Calculated properties

formula	space group	method	volume [Å³/atom]	measured
Li2LaSbTe4	C2	r²SCAN	31.6	-
Tl2Se4Cl	C2	r2SCAN+rVV10	30.1	-
LuPd$_2$Zn$_3$	#191	GGA-PBE	17.1	-
orthorhombic Ca$_2$Sn	-	r2SCAN+rVV10	31.4	-
cubic double perovskite Ba$_2$CaMoO$_6$	-	r2SCAN+rVV10	14.6	volume = 14.71 Å³/atom (diffraction)
BaPt2Al2	P4/nmm	r2SCAN+rVV10	20.8	-
GeCl$_2$	#92	rev-vdW-DF2	28.4	-
LuZrTc$_4$	#186	r²SCAN	17.3	-
BaPtN	#131	r²SCAN	21.0	-
Ba$_2$CuWO$_6$	#139	r²SCAN	13.5	Ba2CuWO6 (I4/m): volume = 13.37 Å³/atom (diffraction)
RaPoO$_3$	#221	r2SCAN+rVV10	17.4	-
tetragonal TiRh	-	GGA-PBE	15.0	volume = 14.95 Å³/atom (diffraction)
Na$_{15}$Sn$_4$	#220	r²SCAN	29.4	volume = 29.85 Å³/atom (diffraction)
IrIn$_3$	#62	r²SCAN	20.9	-
Hf(CN2)2	P2/c	r2SCAN+rVV10	13.1	-
Ta$_2$Se$_3$	#11	r²SCAN	20.3	-
CaGaSiN$_3$	#8	HSE	12.0	-
Sr2CuInO3S	P4/nmm	r²SCAN	16.2	-
BaTlGeH	#156	GGA-PBEsol	24.3	-
Ba$_2$Cd$_2$As$_3$	#12	r2SCAN+rVV10	28.6	volume = 28.50 Å³/atom (170 K, diffraction)
TlPbF$_3$	#161	r²SCAN	19.8	-
CsBeI$_3$	#160	r²SCAN	44.8	-
RbTlCl2	P4/mmm	r2SCAN+rVV10	28.3	-
Ba$_2$LaNbO$_6$	#14	r²SCAN	16.2	Ba2LaNbO6 (C2/m): volume = 15.61 Å³/atom (300 K, diffraction)
Ga$_6$Al	#166	r2SCAN+rVV10	17.2	-
InMo3Te3	P63/m	r2SCAN+rVV10	25.3	-
Ti$_4$Nb$_{11}$Cu	#215	r²SCAN	17.4	-
AgTe$_3$	#166	optB86b-vdW	27.9	AgTe3 (R3m): volume = 28.44 Å³/atom (diffraction)
NaTl-type LiGa	-	r²SCAN	14.7	volume = 14.67 Å³/atom (diffraction)
FeTiS	#216	HSE	12.7	-
Ca$_2$MgAl$_2$	#71	r²SCAN	26.7	-
PtSe$_2$	#166	r2SCAN+D4	22.8	PtSe2 (P-3m1): volume = 20.18 Å³/atom (diffraction)